Sr2P6O17 (P21): theory against experiment

Volume. Measurements give 12.90 Å³/atom (diffraction). Calculations give 13.3 Å³/atom with r2SCAN meta-GGA.